First-principles data

crystal; symmetry; case; method; remark; result; measured
SbVC2; R3m; -; LDA; doubtful: the gap is so narrow that the bands may be crossed or inverted; calculated band gap 0.1 eV; -
InGaAsSb; P3m1; -; PBE+D3; -; DOS within ~0.2 eV of EF 0.103 states/eV per atom; -
LiBeAs(100) slab; P4/nmm; 9.4-Å-thick slab; PET-OMat-S (machine-learned potential); -; specific surface energy 0.6 J/m²; -
Sb3InGa2Se6Te3; -; 2D sheet; PBEsol; doubtful; electron affinity (EA) 4.3 eV; -
L12 Ni3Fe; Pm-3m; (111) surface, 6.1 Å film; WC; -; magnetic moment per atom 1.3 μB/atom; -
Ta2CuAl; Pmmm; (110) surface, 9.2 Å film; PBEsol; -; work function 4.7 eV; -
hexagonal Na3P; P63/mmc; -; PET-MAD-S 1.6 (machine-learned potential); -; volume per atom 23 Å3/atom; volume = 23.32 Å³/atom (165 K, diffraction)
ZrTiS3Se; P3m1; Sb substituting for Zr, 1 in 4; rev-vdW-DF2; doubtful; "M_tot per cell 0.299 μB; maximum spin magnetic moment on a single atom 0.042 μB"; -
TiCoSi(100) slab; Pnma; 9.2-Å-thick slab; SevenNet-l3i5 (machine-learned potential); -; specific surface energy 2.2 J/m²; -
InGaS3(11-20) slab; R3c; 6.4-Å-thick slab; optB88-vdW; -; ionization potential (IP) 6.4 eV; -
zirconium titanate(010) slab; Pc; 4.9-Å-thick slab; LDA; -; specific surface energy 1.1 J/m²; -
MnFe; Pm-3m; Zn-for-Mn substitution, 25% Zn doping; r²SCAN; -; "DOS within ~0.4 eV of EF 0.816 states/eV per atom; spin polarization near the Fermi level 33.81 %; M_tot per cell 13.38 μB; maximum spin magnetic moment on a single atom 2.112 μB"; -